Simulation summary

HSE predicts that a neutral sulfur-site vacancy (site 1 of 3) in Cd$_{6}$S$_{5}$Se [C2] (36-atom simulation cell) has a calculated widest gap near the Fermi level of 2.269 eV and a calculated gap between filled and empty levels of 2.269 eV.

MACE-MPA-0 (machine-learned potential) predicts that the (11-20) surface of NiAs-type BaO [P63/mmc] (15.0 Å film) has a surface energy of 0.54 J/m2.

HSE gives a neutral H interstitial in Sr2Ag3In6 [P31m] (33-atom cell) a density of states within about 0.4 eV of the Fermi level of 0.339 states/eV per atom.

HSE predicts that Mg$_{10}$Ag$_{12}$CdPb [C2/m] has a density of states within about 0.4 eV of the Fermi level of 0.254 states/eV per atom.

DD-r2SCANH gives a neutral Rb-on-Sr antisite in Rb2SrCaAs2 [P-4m2] (24-atom cell) a calculated widest gap near the Fermi level of 1.434 eV, a calculated gap between filled and empty levels of 0.000 eV, a net spin moment of the cell of 1 μB and a largest spin moment on one atom of 0.183 μB.

HSE predicts that a (10$\bar{1}$0) slab of NiIn$_{6}$Bi$_{2}$ [P$\bar{6}$2m] (13.8 Å thick) has a density of states within about 0.2 eV of the Fermi level of 0.348 states/eV per atom.

PBEsol+U predicts that a (100) slab of Li$_{3}$UO$_{4}$ [I4/mmm] (8.9 Å thick) has a magnetic moment of 0.12 μB/atom.

HSE predicts that a (010) slab of Au$_{3}$Ge$_{2}$ [P$\bar{1}$] (5.3 Å thick) has a work function of 4.50 eV.

GGA-PBEsol gives AgGe$_{2}$As$_{3}$ [Cc] a bulk modulus of 65 GPa.

r²SCAN gives MgCdCu$_{2}$O$_{4}$ [Cmmm] (remark: doubtful: the cell's symmetry or starting geometry may have kept it from a lower structure) a mean distance from Cu to its 6 nearest neighbours of 2.171 Å.

PET-OMat-S (machine-learned potential) gives a (010) slab of Tl$_{4}$SSe [C2/m] (6.5 Å thick) a surface energy of 0.19 J/m2.

GAM predicts that full-Heusler Co$_{2}$FeSi has a density of states within about 0.4 eV of the Fermi level of 0.634 states/eV per atom, a spin polarisation near the Fermi level of -51.68 % and a largest spin moment on one atom of 2.976 μB. Experimentally, it has an ordered moment of 2.6 μB (L2_1 full Heusler, for Fe, 300 K, XMCD at L2).